At the DFT (PBEsol) level, TiZrO$_{4}$ [R-3m] (at 3 GPa) shows a unit cell dimension a of 3.496 angstrom, a unit-cell parameter c of 16.73 angstrom, a density of 5.713 g/cm³, a mean nearest-neighbor separation of 2.080 angstrom, a distance from titanium to the closest atom in its first coordination shell of 2.036 angstrom and a longest Ti bond length in the first coordination shell of 2.110 angstrom. In the lab, TiZrO4 (orthorhombic, Pbcn) at ambient pressure shows a density of 5.15 g/cm³ (theoretical density from unit cell).
According to r2SCAN meta-GGA, NaHSeO$_{4}$ (sodium hydrogen selenate) [P2$_{1}$/c] has a mean atomic volume of 12.8 A^3/atom. Experimentally, it has a volume of 13.01 Å³/atom (diffraction).
At the HSE06@PBE level, SbInSe$_{2}$Te [R3m] (remark: doubtful: the step to a band edge, which was taken from another method's bands, may not hold here) shows a calculated minimum direct band gap of 0.555 eV.
According to PBE+D3(BJ), WMoS$_{4}$ [P-6m2] has a mean atomic volume of 17.3 A^3/atom.
According to r2SCAN meta-GGA, CsKGe2Br6 [Pm] has a CBM effective mass of 0.59 m0.
At the EAM (force field) level, fcc titanium (-3% biaxial strain in the (110) plane) shows an energy relative to the unstrained structure of 17.75 meV per atom and an average in-plane stress (tensile positive) of -4.941 GPa.
At the SCAN level, LiMnPO4 [I-4] (remark: doubtful: it includes the strain energy of another functional's geometry) shows an energy per atom referenced to the Pnma structure of 34.36 meV per atom.
At the revTPSS level, Pb$_{2}$CaMoO$_{6}$ [Fm-3m] shows a CBM effective mass of 0.70 m0.
According to DFT (PBE), Be3SbBi [Pmm2] has a calculated band-gap energy of 0.00 eV.
At the DFT (PBE) level, BaTi$_{2}$O$_{5}$ (barium dititanate) [C2/m] (+1.5% biaxial strain in the (001) plane) shows a hole eff. mass (directional harmonic avg.) of 3.096 m0, an energy relative to the unstrained structure of 3.791 meV per atom and an average in-plane stress (tensile positive) of 3.203 GPa.
At the DFT (PBE) level, ZrWB$_{4}$ [P-6m2] shows a mean atomic volume of 10.1 A^3/atom.
According to HSE03, Ni$_{4}$TiGeO$_{8}$ [F-43m] (+2.25% biaxial strain in the (111) plane) has a calculated band-gap energy of 3.32 eV.
At the DFT (PBE) level, Mn$_{6}$AlSi [Pm-3] shows a formation enthalpy of -0.18 eV atom⁻¹.
At the MACE-MPA-0 (machine-learned potential) level, CoNiGeSi [P2$_{1}$] (+1.5% biaxial strain in the (010) plane) shows an energy relative to the unstrained structure of 4.042 meV per atom and an average in-plane stress (tensile positive) of 3.547 GPa.
At the PBE+D3 level, ZnCd3Te4 [P-43m] shows a CBM effective mass of 0.06 m0.
At the PET-OMat-S (machine-learned potential) level, a sheet of NiBr2 (+2% uniaxial strain in its plane, at right angles to a shortest lattice vector, other dimensions held) shows an energy relative to the unstrained structure of 2.320 meV per atom and a 2D uniaxial stress σ (positive in tension) of 0.924 N/m.
According to DFT-LDA, Mo$_{3}$Zr$_{2}$N$_{5}$ [R-3m] has a formation enthalpy of -1.18 eV atom⁻¹.
According to DFT-LDA, Ga$_{2}$TeSe [R3m] (-1.2% biaxial strain in the (0001) plane) has an energy relative to the unstrained structure of 2.480 meV per atom and an average in-plane stress (tensile positive) of -1.272 GPa.
At the DFT-LDA level, HfTiN$_{2}$ [P-6m2] (-3% biaxial strain in the (10-10) plane) shows a density of states within about 0.2 eV of the Fermi energy of 0.780 states/eV per atom and a maximum atom-resolved spin moment of 0.000 μ_B.
At the DFT (PBE) level, In$_{2}$PAs [P-4m2] shows a mean atomic volume of 28.3 A^3/atom.
According to MACE-MPA-0 (machine-learned potential), TiGe$_{3}$O$_{8}$ [C2/m] has a formation enthalpy of -2.12 eV atom⁻¹.
According to PET-OMat-S (machine-learned potential), MgZn$_{3}$O$_{4}$ [R3m] (+1% uniaxial strain along [1-100]) has an energy relative to the unstrained structure of 0.479 meV per atom and a tension-positive uniaxial stress of 1.249 GPa.
According to DFT-LDA, HfZrO$_{4}$ (HZO) [P-4m2] (-0.8% uniaxial strain along [110]) has a mean atomic volume of 10.6 A^3/atom.
At the DFT (PBEsol) level, Hf$_{3}$TiB$_{4}$ [Cmmm] (at 3 GPa) shows a density of states within about 0.2 eV of the Fermi energy of 0.521 states/eV per atom.